α-Ti3AlC2, -3% biaxial strain in the (11-20) plane; PBEsol; volume 11.9 Å³/atom
Nb3GeO6 (P6322), +1.6% biaxial strain in the (0001) plane; r2SCAN; volume 13.5 Å³/atom
Li3WO3H3 (R3); PBEsol; volume 9.9 Å³/atom
Au5Ag4Sb (P3m1); SOGGA; volume 19.5 Å³/atom
InGa3P2As2 (Cm); LDA; volume 22.5 Å³/atom
RuPt6Ni (P4/mmm); r2SCAN; volume 14.7 Å³/atom
CdZrCu4 (F-43m); BLYP; volume 15.2 Å³/atom
C8H6S2 (P21/c), -0.75% uniaxial strain along [001]; rVV10; volume 11.4 Å³/atom; vs experiment: unstrained C8H6S2 (P21/c): volume = 11.85 Å³/atom (173 K, diffraction)
Mg2SSe (I41/amd); r2SCAN; volume 19.0 Å³/atom
V5Ge3 (P63/mcm), +1% uniaxial strain along [1-100]; PBEsol; volume 13.7 Å³/atom; vs experiment: unstrained V5Ge3 (P63/mcm): volume = 14.23 Å³/atom (diffraction)
Mg4S2SeTe (P3m1); PET-MAD-S 1.6 (machine-learned potential); volume 26.1 Å³/atom
UCo2Ni2Sn (Imm2), +1.2% biaxial strain in the (100) plane; PBEsol; volume 13.8 Å³/atom
MgMnPt2N (P4/mmm); LAK (remark: not the ground state; doubtful); volume 14.7 Å³/atom
Ti3Nb3Pt2 (R32); PBEsol; volume 16.1 Å³/atom
Mg2GaN (R-3m); r2SCAN+SOC; volume 15.5 Å³/atom
K5PtAuO2 (P4/mmm); MACE-MPA-0 (machine-learned potential); volume 30.0 Å³/atom
GeSi6C7 (Imm2); HSE06; volume 10.5 Å³/atom
Ag2CuAl9 (C2/m); PET-OMat-S (machine-learned potential); volume 16.4 Å³/atom
LuVPO (Pmma); HSE06; volume 17.2 Å³/atom
Ru7Rh2Ni (P3m1), -3% biaxial strain in the (0001) plane; HISS; volume 12.3 Å³/atom
Ba4Mg4AsP3O2 (Amm2), -4.5% biaxial strain in the (010) plane; HSE06; volume 20.7 Å³/atom
LiO (F-43m); TM; volume 10.4 Å³/atom; vs experiment: LiO (P63/mmc): volume = 8.47 Å³/atom (diffraction)
CTe2 (Pbcn); rev-vdW-DF2; volume 33.3 Å³/atom
Ti2CrPt (Ama2); r2SCAN (remark: not the ground state; doubtful); volume 15.2 Å³/atom
Ti5IrGa2 (I4/mmm); r2SCAN; volume 15.5 Å³/atom
Zr4Pt7Ge6 (Im-3m); r2SCAN; volume 16.9 Å³/atom
Rh4AuMg3 (I41/amd), at 2.5 GPa; PBEsol; volume 14.5 Å³/atom
Ag3Pd2Sn (C2), at 5 GPa; r2SCAN; volume 16.4 Å³/atom
Cs2SrF4 (I4/mmm); mBEEF; volume 24.8 Å³/atom
Ga8P4As3Sb (P3m1), -1% uniaxial strain along [11-20]; GFN1-xTB (tight binding); volume 23.7 Å³/atom
C18H4F4N4S4 (P-1); r2SCAN+D3(BJ); volume 12.0 Å³/atom; vs experiment: volume = 12.15 Å³/atom (93 K, diffraction)
CoPt3 (Pm-3m); PET-OMat-S (machine-learned potential); volume 14.6 Å³/atom; vs experiment: volume = 14.06 Å³/atom (diffraction)